When Sr2F3Cl (space group R3m) is calculated with SevenNet-0 (machine-learned potential), the shear modulus (Hill average) is 19.82 GPa, the Young's modulus (Hill average) is 51.42 GPa, the elastic constant C11 is 84.20 GPa, the elastic constant C12 is 32.45 GPa, the elastic constant C13 is 26.39 GPa and the elastic constant C33 is 52.75 GPa.
We ran GFN1-xTB (tight binding) on GeSi3 (space group P2/m, monoclinic) and found that its shear modulus (Hill average) is 42.51 GPa, its Young's modulus (Hill average) is 108.7 GPa, its Poisson's ratio (Hill average) is 0.278, its Vickers hardness (empirical estimate) is 6.419 GPa, its longitudinal speed of sound in a polycrystal is 6.917 km/s and its transverse speed of sound in a polycrystal is 3.834 km/s.
We ran EAM (force field) on Ag2Mg (space group Fd-3m, cubic) and found that its shear modulus (Hill average) is 27.40 GPa, its Young's modulus (Hill average) is 73.63 GPa, its elastic constant C11 is 106.0 GPa, its elastic constant C12 is 64.90 GPa, its elastic constant C44 is 33.22 GPa and its Poisson's ratio (Hill average) is 0.344.
When Li2PdH4 (space group I4/mmm) is calculated with PET-OMat-S (machine-learned potential), the shear modulus (Hill average) is 16.66 GPa, the Young's modulus (Hill average) is 42.58 GPa, the elastic constant C11 is 91.53 GPa, the elastic constant C12 is 4.49 GPa, the elastic constant C13 is 6.20 GPa and the elastic constant C33 is 71.80 GPa.
When GeSSe (space group P3m1) is calculated with PET-OMat-S+D3(BJ) (machine-learned potential), the shear modulus (Hill average) is 17.76 GPa, the Young's modulus (Hill average) is 45.90 GPa, the elastic constant C11 is 112.5 GPa, the elastic constant C12 is 43.78 GPa, the elastic constant C13 is 16.84 GPa and the elastic constant C33 is 30.51 GPa.
We ran WC on anduoite (RuAs2) and found that its shear modulus (Hill average) is 113.3 GPa and its Young's modulus (Hill average) is 277.2 GPa.
We ran SevenNet-0 (machine-learned potential) on zinc blende AgBr and found that its shear modulus (Hill average) is 3.93 GPa, its Young's modulus (Hill average) is 11.31 GPa, its elastic constant C11 is 33.34 GPa, its elastic constant C12 is 29.30 GPa, its elastic constant C44 is 6.12 GPa and its Poisson's ratio (Hill average) is 0.439. In experiments on AgBr (Fm-3m), the shear modulus is 8.7 GPa (isotropic-solid value), the Young's modulus is 25.3 GPa and the Poisson's ratio is 0.401 (isotropic-solid value).
We ran SevenNet-l3i5 (machine-learned potential) on Sn2ZrPd2Ca (space group R3m, rhombohedral) and found that its shear modulus (Hill average) is 22.84 GPa, its Young's modulus (Hill average) is 62.42 GPa, its elastic constant C11 is 115.8 GPa, its elastic constant C12 is 69.99 GPa, its elastic constant C13 is 58.66 GPa and its elastic constant C33 is 99.70 GPa.
When Al3N2P (space group P3m1, trigonal) is calculated with PET-OMat-S (machine-learned potential), the shear modulus (Hill average) is 75.25 GPa, the Young's modulus (Hill average) is 188.9 GPa, the elastic constant C11 is 220.9 GPa, the elastic constant C12 is 66.07 GPa, the elastic constant C13 is 70.13 GPa and the elastic constant C33 is 316.8 GPa.
We ran SevenNet-l3i5 (machine-learned potential) on Ir3Nb (space group Pm-3m, cubic) and found that its shear modulus (Hill average) is 107.7 GPa, its Young's modulus (Hill average) is 289.6 GPa, its elastic constant C11 is 424.1 GPa, its elastic constant C12 is 254.4 GPa, its elastic constant C44 is 126.3 GPa and its Poisson's ratio (Hill average) is 0.345.
We ran SevenNet-0 (machine-learned potential) on In6N5P (space group Cm, monoclinic) and found that its shear modulus (Hill average) is 32.55 GPa and its Young's modulus (Hill average) is 88.11 GPa.
When scrutinyite-type SnO2 is calculated with MACE-MPA-0 (machine-learned potential), the shear modulus (Hill average) is 82.30 GPa, the Young's modulus (Hill average) is 213.6 GPa and the energy relative to the rutile structure is 15.34 meV/atom. In experiments on SnO2 (P42/mnm), the Young's modulus is 262 GPa (single crystal, Voigt-Reuss-Hill average of ultrasonic elastic constants). In experiments on SnO2 (rutile, P42/mnm), the shear modulus is 101.8 GPa.
When Pb2GeSiO8 (space group Cmm2, orthorhombic) is calculated with SevenNet-l3i5 (machine-learned potential), the shear modulus (Hill average) is 63.25 GPa, the Young's modulus (Hill average) is 163.5 GPa, the Poisson's ratio (Hill average) is 0.293, the longitudinal speed of sound in a polycrystal is 5.306 km/s, the transverse speed of sound in a polycrystal is 2.873 km/s and the elastic Debye temperature is 421.5 K.
When PdIn (space group Pm-3m) is calculated with MACE-MPA-0 (machine-learned potential), the shear modulus (Hill average) is 23.69 GPa, the Young's modulus (Hill average) is 66.07 GPa, the elastic constant C11 is 116.9 GPa, the elastic constant C12 is 98.41 GPa, the elastic constant C44 is 43.61 GPa and the Poisson's ratio (Hill average) is 0.395.
We ran SevenNet-0 (machine-learned potential) on Mg2Sb2O7 (space group C2/m, monoclinic) and found that its shear modulus (Hill average) is 33.04 GPa, its Young's modulus (Hill average) is 87.45 GPa, its Poisson's ratio (Hill average) is 0.324, its longitudinal speed of sound in a polycrystal is 5.444 km/s, its transverse speed of sound in a polycrystal is 2.780 km/s and its elastic Debye temperature is 382.3 K.
We ran PET-OMat-S (machine-learned potential) on AlInSc3N5 (space group R3m, rhombohedral) and found that its shear modulus (Hill average) is 114.1 GPa, its Young's modulus (Hill average) is 286.4 GPa, its elastic constant C11 is 373.9 GPa, its elastic constant C12 is 124.3 GPa, its elastic constant C13 is 90.18 GPa and its elastic constant C33 is 397.8 GPa.
We ran MACE-MPA-0 (machine-learned potential) on MgTaReZn (space group F-43m) and found that its shear modulus (Hill average) is 48.15 GPa, its Young's modulus (Hill average) is 131.5 GPa, its elastic constant C11 is 189.2 GPa, its elastic constant C12 is 148.9 GPa, its elastic constant C44 is 85.02 GPa and its Poisson's ratio (Hill average) is 0.365.
We ran PET-OMat-S (machine-learned potential) on BaFe2ZrO6 (space group R3) and found that its shear modulus (Hill average) is 57.81 GPa, its Young's modulus (Hill average) is 149.5 GPa, its elastic constant C11 is 244.8 GPa, its elastic constant C12 is 96.02 GPa, its elastic constant C13 is 61.44 GPa and its elastic constant C33 is 179.5 GPa.
We ran PET-OMat-S (machine-learned potential) on Fe4Co3Ni (space group Im-3m) and found that its shear modulus (Hill average) is 43.37 GPa, its Young's modulus (Hill average) is 119.7 GPa, its elastic constant C11 is 175.3 GPa, its elastic constant C12 is 163.1 GPa and its elastic constant C44 is 116.8 GPa.
We ran MACE-MPA-0 (machine-learned potential) on Zn3WN4 (space group P21) and found that its shear modulus (Hill average) is 38.30 GPa, its Young's modulus (Hill average) is 101.4 GPa, its highest zone-centre vibration of the computed cell is 831.9 cm⁻¹, its energy relative to the Pmn21 order is 135.9 meV/atom, its Poisson's ratio (Hill average) is 0.324 and its longitudinal speed of sound in a polycrystal is 4.588 km/s.
When VZr3C4 (space group Pm-3m, cubic) (on the lattice of Zr3TaC4) is calculated with PET-OMat-S (machine-learned potential), the shear modulus (Hill average) is 146.8 GPa, the Young's modulus (Hill average) is 353.4 GPa, the elastic constant C11 is 405.7 GPa, the elastic constant C12 is 94.77 GPa, the elastic constant C44 is 141.3 GPa and the Poisson's ratio (Hill average) is 0.203.
When MoNb2TaC3 (space group R3m, rhombohedral) is calculated with MACE-MPA-0 (machine-learned potential), the shear modulus (Hill average) is 91.96 GPa, the Young's modulus (Hill average) is 248.8 GPa, the elastic constant C11 is 485.1 GPa, the elastic constant C12 is 186.0 GPa, the elastic constant C13 is 196.5 GPa and the elastic constant C33 is 410.0 GPa.
When Bi2MgBaSb2 (space group Cm, monoclinic) is calculated with PET-OMAD-S (machine-learned potential), the shear modulus (Hill average) is 10.68 GPa and the Young's modulus (Hill average) is 28.99 GPa.
We ran PBEsol on MgLiF3 (space group Pm-3m, cubic) and found that its shear modulus (Hill average) is 42.23 GPa, its Young's modulus (Hill average) is 106.7 GPa, its elastic constant C11 is 162.3 GPa, its elastic constant C12 is 31.43 GPa and its elastic constant C44 is 31.28 GPa.